Simulation summary

compound	symmetry	system	method	remark	result	measured
TaAu	P4/nmm	-	MS2	-	E_f -0.12 eV atom⁻¹	-
monoclinic yttria	C2/m, no. 12	applied [100]–[010] shear of +1.12%	DFT (r2SCAN)	without LO-TO splitting	ω_max(Γ) 612 cm^-1	unstrained Y2O3 (Ia-3): highest zone-centre phonon 592 cm⁻¹ (powder, Raman)